formula  symmetry  case  measured  method  result
ordered Hf0.5Zr0.25Ti0.25O2  P-42m, tetragonal  (001) biaxial strain, ε∥ = +1%, ε⊥ = 0  -  DFT-PBEsol  wavenumber of the lowest-lying optical phonon at the Brillouin zone centre (negative if imaginary) 95.80 1/cm; relative permittivity εr (electronic contribution, averaged over directions) 5.644; directionally averaged long-wavelength refractive index 2.376; birefringence Δn (ne − no) 0.002
Pt3Rb2S4  Fmmm, orthorhombic  -2% equibiaxial strain in (001)  -  HSE06@PBE  theoretical minimum direct energy gap 2.493 eV
Ca4Zr3O10  I4/mmm  at 4 GPa  -  DFT (r2SCAN)  me* 0.54 m0
RuCaN3  Cmcm, orthorhombic  constrained to the CaFeN3 lattice  -  DFT-PBEsol  mean density of states in a window of roughly ±0.2 eV centred on EF 0.439 states/eV per atom
Ni8Fe3Mn  Fmmm, orthorhombic  -  -  DFT-PBEsol  theoretical energy band gap 0.00 eV
NbTaSr2O7  Amm2, orthorhombic  -  -  DFT (r2SCAN)  heat of formation -3.30 eV atom⁻¹
C4H12As10S8  P-1, triclinic  under 2 GPa  -  r²SCAN+D3(BJ)  a 6.565 Å; cell parameter along the b axis 8.754 Å; c 9.970 Å; ρ 3.296 g cm⁻³; average nearest-neighbor distance ⟨dNN⟩ 1.687 Å; average distance from the As site to its first coordination shell 1.998 Å
hexagonal palladium monotelluride  -  -  volume = 21.17 Å³/atom (diffraction)  DFT (r2SCAN)  average volume per atom 21.8 Å3/atom
SiSe  C2/m  -  -  rVV10  average Se-site bond length (2 nearest neighbors) 2.345 Å
Ga5NPAs3  Imm2  -  -  hybrid DFT (HSE06)  heat of formation -0.32 eV atom⁻¹
BaSrAu3  Amm2  at 4 GPa  -  PBEsol+D3(BJ)  mean density of states in a window of roughly ±0.2 eV centred on EF 0.443 states/eV per atom
CuAg3S2  I41/a, tetragonal  -1.6% equibiaxial strain in (001)  unstrained CuAg3S2 (jalpaite, I41/amd): density = 6.82 g/cm³  DFT (r2SCAN)  a 9.055 Å; c 11.07 Å; ρ 6.601 g cm⁻³; average nearest-neighbor distance ⟨dNN⟩ 2.338 Å; smallest first-neighbour distance of silver 2.449 Å; d_max from Ag to its first coordination shell 2.811 Å
Zn2Ru4HfGe  P4/mmm, tetragonal  -  -  hybrid DFT (HSE06)  theoretical energy band gap 0.00 eV
tantalum disilicide  Pnma, orthorhombic  constrained to the MoSi2 lattice  -  hybrid DFT (HSE06)  mean density of states in a window of roughly ±0.4 eV centred on EF 0.309 states/eV per atom
SnPt2S4Se2  P3m1  -  -  rev-vdW-DF2  average volume per atom 20.7 Å3/atom
C6H16Al2Cl4N2  P-1, triclinic  under 1 GPa  -  r²SCAN+D3(BJ)  average volume per atom 10.4 Å3/atom